crystal & space group & system & theory & remark & result & experiment \\
\hline
B2 RuNb & Pm-3m, cubic & - & PBEsol & doubtful: the cell is unstable against strain in DFT & c11 172.9 GPa; c12 298.8 GPa; c44 76.50 GPa & - \\
Ta2Cr3NbC6 & Pmmm & +1.5% uniaxial strain along [010] & LDA & - & total magnetic moment per atom 0.39 Bohr magnetons per atom & - \\
W4S7Se & P3m1, trigonal & - & GFN1-xTB (tight binding) & - & CBM effective mass 0.60 m_0 & - \\
hcp Li & - & - & PBE & - & atomic volume 20.1 Å³/atom & volume 21.34 Å³/atom (78 K, diffraction) \\
AgInO3 & R3m, rhombohedral & - & PBEsol & - & density of states within about 0.2 eV of the Fermi energy 0.293 states/eV per atom & - \\
Pt6Ge2Si & P-6, hexagonal & - & r2SCAN & - & computed band-gap energy 0.00 eV & - \\
AlIn3N4 & Pm-3m & - & PBEsol & - & D_calc 7.587 g/cc; ⟨dNN⟩ 2.270 Å; unit-cell parameter a 4.540 Å; mean distance d_avg of the 6 nearest atoms from the In site 2.270 Å & - \\
Mg2ZnO3 & P-3m1, trigonal & - & LDA (VWN) & - & computed band-gap energy 2.25 eV & - \\
cubic ZrO2 & - & - & PBE & - & computed Eg (direct) 3.855 eV & ZrO2 (monoclinic, P21/c): smallest direct gap 5.3 eV (electron energy loss spectroscopy) \\
BiSb3S3Te3 & - & 2D form, +3% biaxial strain in its plane & PBE & - & E_strain 10.14 meV atom⁻¹; avg. in-plane σ2D (tension > 0) 1.780 N/m & - \\
calcite-type AlBO3 & - & - & PBEsol & - & unit-cell parameter a 4.478 Å; c 13.72 Å; D_calc 3.587 g/cc; ⟨dNN⟩ 1.492 Å & a = 4.464, c = 13.745 Å (diffraction) \\
Mg3Cd3Zn2O8 & Pmm2 & -1.5% biaxial strain in the (001) plane & r2SCAN & - & unit-cell parameter a 3.057 Å; lattice constant b 8.747 Å; c 6.425 Å; D_calc 6.465 g/cc; ⟨dNN⟩ 2.110 Å; shortest Mg–neighbor distance in the first coordination shell 2.067 Å & - \\
Al2NP & R3m & - & MACE-MPA-0 (machine-learned potential) & - & atomic volume 15.2 Å³/atom & - \\
Ag2CuSn & Pmm2, orthorhombic & +1% uniaxial strain along [010] & PBEsol & - & density of states within about 0.2 eV of the Fermi energy 0.259 states/eV per atom; E_strain 0.453 meV atom⁻¹; uniaxial stress (+ tensile, − compressive) 0.727 GPa & - \\
Cd6S5Se & P3m1, trigonal & - & r2SCAN & - & formation energy from the elements -0.81 eV/atom & - \\
GeSi5 & I-4m2 & -1.5% biaxial strain in the (110) plane, other dimensions held & PBEsol & without LO-TO splitting & maximum zone-center phonon frequency (no LO-TO splitting) 513 cm-1 & - \\
TiNbO4 & Imm2, orthorhombic & - & PBEsol & doubtful & formation energy from the elements -2.82 eV/atom & - \\
Pb2Si3C5 & Cm & - & PBE0@PBE & - & computed band-gap energy 2.20 eV & - \\
HgRuP2 & R3m & - & r2SCAN & - & D_calc 7.297 g/cc; ⟨dNN⟩ 2.293 Å; unit-cell parameter a 3.837 Å; c 19.47 Å; mean distance d_avg of the 4 nearest atoms from the Hg site 2.554 Å & - \\
O3I & - & 2D form & PBE & - & unit-cell parameter a 8.955 Å; lattice constant b 10.45 Å; ⟨dNN⟩ 1.873 Å; thickness excluding van der Waals radii 2.513 Å & - \\
Sc2YN3 & C2/m, monoclinic & - & PBE & doubtful: the gap is so narrow that the bands may be crossed or inverted & computed Eg (direct) 0.565 eV & - \\
Cd2TiSiO6 & Fm-3m, cubic & - & PW91 & doubtful & hole effective mass (harmonic mean over directions) 1.473 m_0 & - \\
β-SiBr4 & - & - & LDA & - & atomic volume 30.0 Å³/atom & volume 33.91 Å³/atom (147 K, diffraction) \\
Ni3Cu & I4/mmm, tetragonal & - & PBEsol & - & density of states within about 0.2 eV of the Fermi energy 1.291 states/eV per atom; average Fermi velocity 2.095 10⁵ m/s; electron spin polarization in an energy window around EF -69.05 %; maximum local spin moment 0.582 μB & - \\
SiSn & Cm, monoclinic & - & r2SCAN & doubtful: it includes the strain energy of another functional's geometry & formation energy from the elements 0.14 eV/atom & - \\
GaAl3N4 & P3m1, trigonal & on the lattice of InAl3N4 & LDA & - & computed Eg (direct) 2.559 eV & GaAl3N4 (alloy, P63mc): band gap 5.2 eV (film, doped, 295 K, photoluminescence) \\
La10Ge3Si3 & P-62m, hexagonal & - & rev-vdW-DF2 & doubtful: it includes the strain energy of another functional's geometry & formation energy from the elements -0.65 eV/atom & - \\
Ni2Ge & P63/mmc, hexagonal & - & revPBE & doubtful: it includes the strain energy of another functional's geometry & formation energy from the elements -0.20 eV/atom & Ni2Ge (Pnma): formation enthalpy -111 kJ/mol \\
InNbO4 & P2/c, monoclinic & +5.4% shear strain between [001] and [010] & HSE06@PBE & - & computed band-gap energy 4.93 eV & - \\
InGa3N3Sb & Pmm2 & +1.6% uniaxial strain along [100] & r2SCAN & - & density of states within about 0.2 eV of the Fermi energy 0.123 states/eV per atom & - \\
Ga2SbAs3 & Imm2 & - & PET-MAD-S 1.6 (machine-learned potential) & without LO-TO splitting & maximum zone-center phonon frequency (no LO-TO splitting) 258 cm-1 & - \\
Ca2CrO4 & I4/mmm, tetragonal & +1.5% biaxial strain in the (001) plane & PBEsol & - & density of states within about 0.2 eV of the Fermi energy 0.400 states/eV per atom; electron spin polarization in an energy window around EF 94.11 %; maximum local spin moment 1.715 μB & - \\